Computed values

Formula, Symmetry, System, observed, Method, Remark, Calculated band-gap energy [eV]
C₂₂H₂₄S₂, P-1, -, -, r²SCAN+rVV10, -, 2.94
Pd₅SnAs₂, Immm, fixed Ni₅SnAs₂ cell, -, HSE12s, -, 0.00
C₂F₆Se, P2₁/m, at 4.5 GPa, -, r²SCAN0, -, 5.36
V4CoNi4, I4/mmm, -, -, vdW-DF-cx, -, 0.00
tantalum pentoxide (Ta₂O₅), Cmmm, +5.4% shear deformation between [001] and [100], Ta2O5 (phase not stated): band gap = 4.0 eV (n-type), DSH, -, 4.64
YNi₄Cd, F-43m, "+1% biaxial strain in (001), no Poisson relaxation", -, LDA, -, 0.00
L12 FePd₃, Pm-3m, at 5 GPa, "FePd3 (Pm-3m) at ambient pressure: band gap = 0 eV (a metal, no gap)", HSE06, -, 0.00
TaRuCu₃Pt, R3m, -, -, HISS, -, 0.00
CsAu₂PO₄, I-42m, -, -, HSE06, -, 1.20
Ni₂Se, Cmcm, -, -, HSE06, -, 0.00
Ca3Mn2O7, I4/mmm, -, "Ca3Mn2O7 (Cmc21): band gap = 1.29 eV (polycrystal, 295 K, diffuse reflectance)", PBEsol, not the ground state, 0.00
Al₂Zr₂TeSe, P4mm, ε_biax = -1% in the (110) plane, -, PBEsol, -, 0.00